Calculated properties

InAl2P3 (P3m1), Zn substituting for Al (Zn_Al) (site 1 of 2), 1 in 8
functional: TPSS
remark: doubtful: it includes the strain energy of another functional's geometry
substitutional energy: 1.52 eV

Nb2C (P-3m1), vanadium substituting for Nb, 1 in 18
functional: DFT (PBE)
unit cell dimension a: 3.122 Å
unit cell dimension c: 4.969 Å
doped-site bond distance d_avg, averaged over the 3 nearest neighbours: 2.098 Å
per-atom volume change ΔV/V0: -1.119 %

Mg3SSeTe (P3m1), Al substituting for Mg (Al_Mg) (next to 1 S and 3 Se), 1 in 12
functional: DFT (PBEsol)
substitutional energy: 2.13 eV

YIn2AlO6 (R3)
functional: r2SCAN meta-GGA
remark: doubtful
harmonic mean of the directional hole effective masses: 2.052 m_0

Hf2TiSnS8 (Pm)
functional: PBE+D3(BJ)
mean interlayer d-spacing: 5.720 Å

CoPdTe4 (P2/m), neutral B interstitial (B_i), under -1.6% of biaxial strain in the (001) plane ({10-10} on the underlying hexagonal axes), 24-atom cell, from the pure elements
functional: DFT (PBE)
remark: doubtful: it includes the strain energy of another functional's geometry
defect formation enthalpy ΔHf: 2.49 eV

O3-KCrS2
functional: DFT (PBE)
largest single-site spin moment (m_max): 2.970 μ_B
measured: ordered moment = 3.04 μB (for Cr, by neutron scattering)

Ga5Al2As7 (Cm), neutral missing As atom (v_As) (site 2 of 7), 42-atom cell
functional: DFT-LDA
remark: doubtful
total spin magnetic moment of the cell: 0.294 μ_B
largest single-site spin moment (m_max): 0.064 μ_B

Si7Ge6Sn (Cm), neutral H interstitial (H_i), 42-atom cell
functional: HSE06 hybrid DFT
remark: doubtful: the step to a band edge, which was taken from another method's bands, may not hold here
calculated highest occupied to lowest unoccupied eigenvalue gap: 0.000 eV

YCo3B2 (P6/mmm), neutral Y vacancy, 36-atom cell, from the pure elements
functional: DFT (PBE)
defect formation enthalpy ΔHf: 3.61 eV

Pt3Se2S4, 2D slab
functional: DFT (PBE)
remark: doubtful
me*: 0.37 m_0

TiO2(B) (C2/m), (100) surface, 11.7 Å film
functional: BLYP
electron affinity χ: 4.31 eV
measured: TiO2 (rutile, P42/mnm): electron affinity = 4 eV (single crystal, derived from Au barrier height, assuming effective mass 9 m0, Au Schottky barrier)

ScIn3O6 (R3), neutral missing In atom (v_In) (site 1 of 3), 30-atom cell, from the pure elements
functional: SevenNet-0 (machine-learned potential)
defect formation enthalpy ΔHf: 7.92 eV

NbW3S2Se6 (P3m1)
functional: DFT-LDA
DOS near EF (about ±0.4 eV): 0.234 states/eV per atom

SrZrO2(11-20) surface (R3m), 7.3 Å film
functional: DFT (PBEsol)
VBM depth below vacuum: 2.57 eV

In6Te3SeS2, 2D slab
functional: r2SCAN+D3(BJ)
remark: doubtful: it includes the strain energy of another functional's geometry
formation energy from the elements: -0.51 eV per atom

HfSnGe4Si2O16 (Cm)
functional: DFT (PBEsol)
harmonic mean of the directional hole effective masses: 1.436 m_0
excess enthalpy over a mechanical mixture of Pm SnGe2SiO8 and Pm HfGe2SiO8: 4.254 meV/atom

Cr, (111)-cut slab, about 7 Å thick, with V for the outermost Cr
functional: DFT (PBEsol)
⟨dNN⟩: 2.327 Å
thickness d from the bottommost to the topmost atom: 6.233 Å
dNN between a substituted site and the rest of the film: 2.298 Å

CsRbHfF6 (P3m1)
functional: vdW-DF-C09
Hill shear modulus: 17.30 GPa
aggregate Young's modulus Y (VRH): 44.96 GPa
highest zone-center phonon frequency of the computed cell: 584.7 cm^-1
excess enthalpy over a mechanical mixture of P-3m1 Cs2HfF6 and P-3m1 Rb2HfF6: 5.696 meV/atom
νH: 0.299
aggregate compressional wave velocity VP: 3.321 km s⁻¹

Ta2WN3(10-10) surface (P-62m), 4.5 Å film
functional: DFT (PBE)
remark: doubtful: it includes the strain energy of another functional's geometry
surface energy per unit area: 2.87 J m⁻²

Mn6SnBi (P-6m2), neutral missing Mn atom (v_Mn) (12-fold site), 24-atom cell
functional: AM05
DOS near EF (about ±0.4 eV): 1.109 states/eV per atom
spin polarisation in the vicinity of the Fermi level: 17.92 %
total spin magnetic moment of the cell: 32.7 μ_B
largest single-site spin moment (m_max): 2.751 μ_B

SrCaCu2O4 (I4/mmm), neutral antisite Cu on the Sr sublattice (Cu_Sr), 32-atom cell, from the pure elements
functional: PET-OMat-S (machine-learned potential)
defect formation enthalpy ΔHf: 6.48 eV

Al2PAs(11-20) surface (R3m), 3.9 Å film
functional: r2SCAN meta-GGA
VBM depth below vacuum: 6.09 eV

W2S3Se (Pmm2), neutral missing S atom (v_S) (site 1 of 3), 24-atom cell
functional: DFT-LDA
calculated max. energy gap near EF: 0.590 eV
calculated highest occupied to lowest unoccupied eigenvalue gap: 0.590 eV

ZrTiSi2 (P2_1/m), neutral missing Zr atom (v_Zr), 32-atom cell, from the pure elements
functional: PET-MAD-S 1.6 (machine-learned potential)
defect formation enthalpy ΔHf: 3.74 eV

Re4As6S3 (R3m), Nb substituting for Re (Nb_Re) (next to 3 As, 3 Re and 3 S), 1 in 8
functional: DFT (PBE)
remark: doubtful: it includes the strain energy of another functional's geometry
substitutional energy: -0.44 eV

Ir2Pd (I4/mmm), In substituting for Pd (In_Pd), under -0.8% of biaxial strain in the (001) plane, 20% In
functional: WC
DOS near EF (about ±0.4 eV): 1.079 states/eV per atom

InSb-I, neutral missing Sb atom (v_Sb), 32-atom cell, Sb-rich
functional: DFT-LDA
remark: doubtful: it includes the strain energy of another functional's geometry
defect formation enthalpy ΔHf: 2.77 eV

tetragonal SiS2 (I-42d), neutral missing Si atom (v_Si), 24-atom cell
functional: DFT (PBE)
average outward movement of the atoms coordinating the defect site: -0.530 Å
greatest distance moved by any host atom: 0.856 Å

scheelite-type CaZnF4(001) surface, 11.2 Å film
functional: DFT (PBE)
surface energy per unit area: 0.40 J m⁻²

InGaN2 (Cm), (010) surface, 8.4 Å film
functional: PBE0@PBE
calculated Eg^dir: 2.414 eV
measured: In0.5Ga0.5N (alloy, wurtzite, P63mc): band gap = 1.75 eV (film, 295 K, optical absorption)

RhCoAl2(110) surface (P4/mmm), 4.2 Å film
functional: WC
DOS near EF (about ±0.2 eV): 1.000 states/eV per atom
spin polarisation in the vicinity of the Fermi level: -41.78 %
largest single-site spin moment (m_max): 0.781 μ_B